Computed values

According to sX-LDA, Ag4In4Se5S3 (#1) (under biaxial strain of +2% in the (001) plane) has a theoretical E_g (direct) of 1.073 eV.

According to rigid-ion Morse (force field), wadsleyite (magnesium orthosilicate) (#74) (under biaxial strain of +1.2% in the (001) plane) has a volume per atom of 10.0 A^3/atom. Measurements on unstrained Mg2SiO4 (Imma) find a volume of 9.61 Å³/atom (diffraction).

According to PBEsol, PtNi (Pmmn) (+1% uniaxial strain along [001]) has a theoretical band-gap energy of 0.00 eV. When unstrained Pt0.5Ni0.5 (alloy, disordered fcc, Fm-3m) is measured, the band gap is 0 eV (a metal, no gap).

According to vdW-DF2, AgCuAu3Sn3 (#156) (under biaxial strain of -1.5% in the (10-10) plane) has a theoretical band-gap energy of 0.00 eV.

At the r²SCAN level, VN4 (#2) (remark: not the ground state) shows a magnetic moment of 0.45 Bohr magnetons per atom.

According to PET-MAD-S 1.6 (machine-learned potential), Mg2Zn5S4Se3 (#160) has an incompressibility of 63 GPa.

According to r2SCAN0, carbon disulphide (CS2) (#205) (at 1.5 GPa) has a theoretical E_g (direct) of 4.824 eV.

At the HSE06 level, Mg3Hg3Se4Te2 (P3m1) shows a theoretical band-gap energy of 0.37 eV.

According to LDA, Sn5SiGe6 (P3m1) (-3% biaxial strain in the (0001) plane) has a density of states within about 0.4 eV of the Fermi energy of 0.095 states/eV per atom.

According to r²SCAN, Cd2SeTe (P-4m2) has a unit-cell parameter a of 4.497 Å, a lattice parameter c of 6.327 Å, a ρ of 5.599 g/cm³, a mean nearest-neighbor separation of 2.719 Å, a minimum distance from Te to its nearest neighbors of 2.815 Å and a longest Te–X distance (X = first-shell neighbor) of 2.815 Å.

At the HSE06+D3(BJ) level, 1T-NbS2 (P-3m1) shows an incompressibility of 61 GPa. Measurements on NbS2 (phase not stated) find a bulk modulus of 57 GPa.

At the EAM (force field) level, PtCo2PdNi4 (P-4m2) shows a G_VRH of 60.74 GPa, a polycrystalline Young's modulus (Hill) of 164.3 GPa, an elastic stiffness coefficient c11 of 226.9 GPa, an elastic stiffness coefficient c12 of 166.1 GPa, an elastic stiffness coefficient c13 of 163.4 GPa and an elastic stiffness coefficient c33 of 233.7 GPa.